Simulation summary

Crystal & Symmetry & Theory & Cell volume per atom [Å³ per atom] & experiment \\
\hline
zirconium ruthenium silicide (ZrRu2Si2) & I4/mmm, tetragonal & r2SCAN & 16 & - \\
ordered Ba0.75Sr0.25LaNSe & P1, triclinic & PET-OMat-S (machine-learned potential) & 30 & - \\
cesium zinc tin selenide (Cs2ZnSnSe4) & I-42m, tetragonal & HSE06 & 33 & - \\
ordered CdS0.2Te0.2Se0.6 & Pm, monoclinic & PET-OMat-S (machine-learned potential) & 30 & - \\
Zr2MoO6 & C2/m & PBEsol & 11 & - \\
GeSi5 & P2/c, monoclinic & PET-OMat-S (machine-learned potential) & 21 & - \\
samarium platinum silicide (SmPtSi) & I41md, tetragonal & r2SCAN & 21 & - \\
intermetallic Ca2CuAu & Cmmm, orthorhombic & r2SCAN & 23 & - \\
intermetallic SrZnGa & Imm2, orthorhombic & r2SCAN & 24 & - \\
intermetallic Ir2CuAl4 & R-3m, rhombohedral & PBEsol & 15 & - \\
scandium rhodium boride (Sc2Rh6B) & Fm-3m, cubic & MACE-MPA-0 (machine-learned potential) & 14 & - \\
NbS2 & P42/mnm & PET-OMAD-S (machine-learned potential) & 20 & - \\
In2Ir2O7 & Fd-3m & r2SCAN-L & 12 & - \\
Bi8TeSe3S2 & Pm & rev-vdW-DF2 & 31 & - \\
potassium sodium palladium arsenide (KNaPdAs2) & Cmcm, orthorhombic & PBEsol & 24 & - \\
intermetallic Li2PtAl & F-43m, cubic & PBEsol & 13 & volume = 13.47 Å³/atom (diffraction) \\
Sc3Pt2Ga & Immm & r2SCAN & 19 & - \\
Cs2HfBr5I & I4mm & PBEsol & 36 & - \\
copper nickel antimonide (CuNi5Sb2) & I4/mmm, tetragonal & r2SCAN & 13 & - \\
intermetallic Zr2Co & I4/mcm, tetragonal & r2SCAN & 18 & volume = 18.62 Å³/atom (diffraction) \\
ordered CdSi0.5Ge0.5P0.5As1.5 & P1, triclinic & vdW-DF-C09 & 24 & - \\
Sr6Ca6SnSi5 & P-6 & GAM & 32 & - \\
hafnium titanium silicide (HfTiSi) & P-62m, hexagonal & r2SCAN & 17 & - \\
ordered Cs0.5K0.5MgSb0.25As0.75 & I4mm, tetragonal & PBEsol & 30 & - \\
vanadium zinc aluminum carbide (V4ZnAlC2) & P-6m2, hexagonal & PBEsol & 12 & - \\
ordered Zn0.75Hg0.25S0.75Te0.25 & Amm2, orthorhombic & Stillinger-Weber (force field) & 23 & - \\
intermetallic AuCu2Ag4In2 & Cm, monoclinic & PET-OMat-S (machine-learned potential) & 17 & - \\
yttrium copper oxide (YCuO3) & Pbcm, orthorhombic & HSE06 & 12 & - \\
tantalum nickel germanide (Ta2NiGe) & P21/m, monoclinic & r2SCAN+rVV10 & 15 & - \\
AgZnCdGaTe4 & Pm & vdW-DF2 & 36 & - \\
Au2PRbSe4 & I222, orthorhombic & r2SCAN & 30 & - \\
lanthanum cobalt palladium phosphide (LaCoPdP2) & P4/nmm, tetragonal & PET-OMat-S (machine-learned potential) & 16 & - \\